GGA-PBEsol predicts that tetragonal V₂NdPbO₅ (space group P4/mmm) has a lattice constant a of 3.840 Å, a lattice constant c of 7.264 Å, a density of 8.266 g/cm³ and a mean distance to the nearest neighbour of 2.079 Å.

LAK gives cubic HLuO₂ (space group Pa3̄) a calculated smallest direct gap of 5.345 eV.

r²SCAN gives WCoCuAl (space group P4mm) a lattice constant a of 2.797 Å, a lattice constant c of 6.470 Å, a density of 10.93 g/cm³, a mean distance to the nearest neighbour of 2.464 Å, a shortest distance from Cu to its first shell of neighbours of 2.474 Å and a longest distance from Cu to its first shell of neighbours of 2.805 Å.

PBE+D3(BJ) gives orthorhombic CuAg₃S₂ (space group Ibam) a hole mass (harmonic mean over directions) of 1.044 m_e.

SevenNet-0 (machine-learned potential) gives monoclinic In₂Sc₅N₇ (space group C2/m) ((010) biaxial strain, ε = -1.6%) an energy relative to the unstrained cell of 6.654 meV/atom and a mean in-plane stress, positive in tension of -5.730 GPa.

r²SCAN gives rock-salt strontium sulfide a calculated band gap of 2.9 eV. Measurements on it find a band gap of 4.1 eV.

AM05 predicts that cubic NbZrPb₂O₆ (space group Fm3̄m) ([110], [001] shear strain component = +2.25%) has a calculated band gap of 0.0 eV.

GGA-PBEsol gives monoclinic Sn₂InAu₉ (space group P2) ((001) biaxial strain, ε = +1.2%) (remark: doubtful) an energy relative to the unstrained cell of 1.890 meV/atom.

HSE06@PBE gives monoclinic Sn₃GeO₄ (space group Cm) a calculated smallest direct gap of 2.481 eV.

GGA-PBE gives rhombohedral Ga₂In₅P₄As₃ (space group R3m) ((112̄0) biaxial strain, ε = +1%) a volume of 27 Å³ per atom.

PBE+D3(BJ) gives β-sodium disulfide (space group P6₃/mmc) ((0001) biaxial strain, ε = +2%) a volume of 22 Å³ per atom. As measured, unstrained NaS (R-3m) has a volume of 26.23 Å³/atom (diffraction).

Stillinger-Weber (force field) gives wurtzite mercury telluride a bulk modulus of 42 GPa. Experiment gives HgTe (zincblende, F-43m) a bulk modulus of 42.3 GPa.

PET-OMat-S (machine-learned potential) predicts that hexagonal zirconium diboride (ZrB₂) (space group P6/mmm) (in the unit cell of TaB₂) (remark: without LO-TO splitting) has a highest zone-center phonon of 829 cm⁻¹.

DFT-LDA gives MnAg2Sn (space group Fm-3m) a magnetic moment of 1.0 μB per atom.

GGA-PBE predicts that cubic WTi (space group Pm3̄m) ((001) biaxial strain, ε = +0.5%) has a lowest optical phonon at the zone centre (negative if imaginary) of 236.2 cm⁻¹.

GGA-PBE predicts that Ga5AlN6 (space group P3m1) has a volume of 12 Å³ per atom.